Simulation summary

HfNiCuAl in P-3m1 by HSE06 → atomic volume 14.8 A^3/atom
ordered TiPdSi$_{0.5}$Ge$_{0.5}$ in P2$_1$/m, 2 + 2 superlattice by r²SCAN → atomic volume 15.1 A^3/atom
Nb2CoIrSi2 in P-4m2, 1 + 1 superlattice by PBEsol → atomic volume 15.7 A^3/atom
Co-Ni-Pt compound Co$_6$NiPt in P4/mmm, 1 + 1 superlattice by r²SCAN → atomic volume 11.5 A^3/atom
wurtzite cadmium selenide by HSE06 → atomic volume 29.0 A^3/atom [expt.: volume 28.05 Å³/atom (diffraction)]
barium carbide in C2/m by HSE06 → atomic volume 23.3 A^3/atom
Y-Ni-Cu-Cd compound YNiCuCd in R3m by r²SCAN → atomic volume 18.2 A^3/atom
SnAg$_2$AsP in P2/m, 1 + 1 superlattice by SevenNet-0 (machine-learned potential) → atomic volume 21.7 A^3/atom
titanium vanadium boride TiVB$_2$ in Pmc2$_1$, 1 + 1 superlattice by PBEsol → atomic volume 9.6 A^3/atom
V-Ag compound VAg$_2$ in C2/m by PET-OMAD-S (machine-learned potential) → atomic volume 15.9 A^3/atom
KGaS2 in C2 by PBEsol → atomic volume 30.0 A^3/atom
rubidium aluminum arsenide RbAlAs in C2/m by r²SCAN → atomic volume 27.8 A^3/atom
Sr$_2$BaTeS$_2$ in Cc by MACE-MPA-0+D3(BJ) (machine-learned potential) → atomic volume 32.1 A^3/atom
Zn-Ga-Mg compound Zn$_2$GaMg in C2/m by MACE-MPA-0 (machine-learned potential) → atomic volume 17.5 A^3/atom
Fe-Co-Pd-Ni compound Fe$_2$CoPdNi$_4$ in P4/mmm, 1 + 1 superlattice by EAM (force field) → atomic volume 11.7 A^3/atom
Pt10SnPb in Pmmm, 1 + 1 superlattice by r²SCAN → atomic volume 16.2 A^3/atom
Ca-Pd-Al compound CaPd$_2$Al in Pmmn by r²SCAN → atomic volume 20.1 A^3/atom
Pd2AlGa in P4/mmm, 2 + 2 superlattice by r²SCAN → atomic volume 14.4 A^3/atom
NaPoSe$_2$ in I4$_1$/amd by PET-MAD-S 1.6 (machine-learned potential) → atomic volume 27.0 A^3/atom
Cr-Fe-Ir compound CrFeIr$_6$ in P4/mmm, 1 + 1 superlattice by optPBE-vdW → atomic volume 14.1 A^3/atom
titanium aluminum indium nitride Ti$_2$AlInN in P2/m, 1 + 1 superlattice by PBEsol → atomic volume 15.1 A^3/atom
MoNbCN in P$\bar{3}$m1, 2 + 2 superlattice by TM → atomic volume 10.7 A^3/atom
HfVNi2Ge2 in Pmm2, 1 + 1 superlattice by LDA → atomic volume 13.4 A^3/atom
BiSbNb$_2$O$_8$ in Cm, 1 + 1 superlattice by HSE06 → atomic volume 13.9 A^3/atom